DFT results

formula  space group  theory  atomic volume [Å^3/atom]  measured
In4AlP3Sb2  Cm  SevenNet-0 (machine-learned potential)  29  -
PtCd2Zn  P4/mmm  PET-MAD-S 1.6 (machine-learned potential)  17  -
WTiO4  Pmma  DFT (PBEsol)  11  -
Sb4As3Br3  C2/m  PBE+D3(BJ)  28  -
TiNbAlC  P-6m2  MACE-MPA-0 (machine-learned potential)  14  -
diiron silicide  P-3m1  DFT (PBEsol)  11  -
In6Se5S  Cm  r2SCAN+D3(BJ)  29  -
YTe  P63/mmc  MACE-MPA-0 (machine-learned potential)  30  YTe (Fm-3m): volume 28.30 Å³/atom (diffraction)
WMoS4  Pmmn  PBE+D3(BJ)  17  -
RuCoNiAl  F-43m  DFT (PBEsol)  12  -
Li8Cd4SnPd3  Pm-3m  DFT (PBEsol)  15  -
WHf2VO8  C222  SevenNet-l3i5 (machine-learned potential)  14  -